According to HSE06@PBE, I6LiNaO16 (P-4, No. 81) (biaxially strained by +1.6% in the (100) plane) (remark: doubtful: the cells may differ in a second way, such as a distortion that only some of them made, so their differences needn't come from the stated change) has a theoretical direct band gap of 4.346 eV.
Measurements on unstrained InN (zincblende, F-43m) find a band gap of 0.61 eV (direct). According to hybrid DFT (HSE06), indium nitride (InN) (F-43m, No. 216) (uniaxially strained by +3% along [110], zero transverse strain) has a theoretical band gap E_g of 0.35 eV.
According to DFT (PBE), Ag3Au2Na3Se4 (Cm, No. 8) has a theoretical band gap E_g of 0.63 eV.
When Ga0.75In0.25N (alloy, P63mc) is measured, the band gap is 2.55 eV (film, 105 nm, 295 K, optical transmission). At the rSCAN level, luzonite-type Ga0.75In0.25N shows a theoretical direct band gap of 1.385 eV.
Measurements on AlAs (F-43m) find a smallest direct gap of 3.0 eV (300 K). According to GW (G₀W₀@PBEsol), wurtzite aluminum arsenide has a theoretical direct band gap of 2.512 eV.
At the rev-vdW-DF2 level, Sc2Ge2Te5 (P-3m1) (remark: doubtful) shows a hole eff. mass (directional harmonic avg.) of 0.643 m_e.
According to rigid-ion Morse (force field), GeMg2O6Ti (R3, No. 146) has a volume of 10.1 A^3/atom.
At the DFT (r2SCAN) level, ReS4W (P-6m2, No. 187) shows a net spin moment of 0.15 μB per atom.
Measurements on Si (Fd-3m) find a shear modulus of 66.6 GPa (isotropic aggregate from single-crystal elastic data), a Young's modulus of 165 GPa (bulk), a Poisson's ratio of 0.27 (single crystal, in (100) plane), a Vickers hardness of 11.7 GPa (175 g load) and a longitudinal speed of sound of 8.97 km/s. According to MACE-MPA-0 (machine-learned potential), silicon-III has a VRH shear modulus G of 50.00 GPa, an E_VRH of 120.1 GPa, an energy difference ΔE relative to the diamond-type (A4) structure of 139.6 meV/atom, a ν (Hill average) of 0.201, a hardness (Vickers, empirical estimate) of 7.550 GPa and a longitudinal sound speed in the polycrystalline material of 7.261 km/s.
At the DFT (PBEsol) level, SnSiO4 (P2) (-1.5% uniaxial strain along [010]) (remark: doubtful) shows a hole eff. mass (directional harmonic avg.) of 6.177 m_e.
At the PET-OMat-S (machine-learned potential) level, BaFe4P4Zr (C2/m, No. 12) (biaxially strained by -0.8% in the (100) plane) shows a volume of 15.2 A^3/atom.
At the MACE-MPA-0 (machine-learned potential) level, C4Hf4PZr (R3m, No. 160) shows a VRH shear modulus G of 146.7 GPa, an E_VRH of 364.4 GPa, an elastic stiffness constant C11 of 445.2 GPa, an elastic stiffness constant C12 of 135.3 GPa, an elastic stiffness constant C13 of 146.3 GPa and an elastic stiffness constant C33 of 373.5 GPa.